First-principles data

compound  space group  method  result
Li3Sb4U3  I-43d  DFT-r2SCAN  formation energy -0.5 eV/atom
pseudowollastonite-type NO2SiY  C2/c  an estimate of Ce³⁺'s light (PBEsol ΔSCF and a learned potential's force constants)  estimated Stokes shift of Ce³⁺ 0.16 eV; estimated width of each of Ce³⁺'s two emission bands at 300 K 167 meV